{"formula": "monoclinic Nb2S5", "sg": "C2/m, no. 12", "xc": "MACE-MPA-0 (machine-learned potential)", "remark": "doubtful: it relaxed to a cell whose proportions differ from the given one's by over 8%; without LO-TO splitting", "highest-frequency Γ mode without LO–TO splitting [cm^-1]": 422}
{"formula": "ZrMoSe3Te", "sg": "P3m1", "xc": "rVV10", "remark": "without LO-TO splitting", "highest-frequency Γ mode without LO–TO splitting [cm^-1]": 266}
{"formula": "trigonal MgHg2Zn3S6", "sg": "P3m1, no. 156", "case": "under 0.5 GPa", "xc": "r2SCAN", "remark": "without LO-TO splitting", "highest-frequency Γ mode without LO–TO splitting [cm^-1]": 392}
{"formula": "rhombohedral Sn5ZnS3Se3", "sg": "R3, no. 146", "xc": "r2SCAN", "remark": "without LO-TO splitting", "highest-frequency Γ mode without LO–TO splitting [cm^-1]": 223}
{"formula": "cubic Rb2AgAlCl6", "sg": "Fm-3m, no. 225", "xc": "PBEsol", "remark": "without LO-TO splitting", "highest-frequency Γ mode without LO–TO splitting [cm^-1]": 330}
{"formula": "MgCd4O5", "sg": "I-4", "xc": "r²SCAN+D4", "remark": "without LO-TO splitting", "highest-frequency Γ mode without LO–TO splitting [cm^-1]": 527}
{"formula": "monoclinic BeZnHgTe3", "sg": "Cc, no. 9", "xc": "HSE06", "remark": "without LO-TO splitting", "highest-frequency Γ mode without LO–TO splitting [cm^-1]": 449}
{"formula": "wurtzite CdTe", "sg": "P63mc", "case": "+2% biaxial strain in the (11-20) plane", "xc": "PBEsol", "remark": "without LO-TO splitting", "highest-frequency Γ mode without LO–TO splitting [cm^-1]": 138, "experimental value": "unstrained CdTe (F-43m): highest zone-centre phonon 141 cm⁻¹ (Raman scattering)"}
{"formula": "rhombohedral TiNiSi4", "sg": "R-3m, no. 166", "xc": "r2SCAN", "remark": "without LO-TO splitting", "highest-frequency Γ mode without LO–TO splitting [cm^-1]": 423}
{"formula": "trigonal Rb2LiIrBr6", "sg": "P-3m1, no. 164", "xc": "PET-OMat-S (machine-learned potential)", "remark": "without LO-TO splitting", "highest-frequency Γ mode without LO–TO splitting [cm^-1]": 247}
{"formula": "Cr5S4", "sg": "I4/m", "xc": "r2SCAN", "remark": "not the ground state; doubtful; without LO-TO splitting", "highest-frequency Γ mode without LO–TO splitting [cm^-1]": 326}
{"formula": "orthorhombic LaYRhNi", "sg": "Amm2, no. 38", "xc": "PBEsol", "remark": "without LO-TO splitting", "highest-frequency Γ mode without LO–TO splitting [cm^-1]": 159}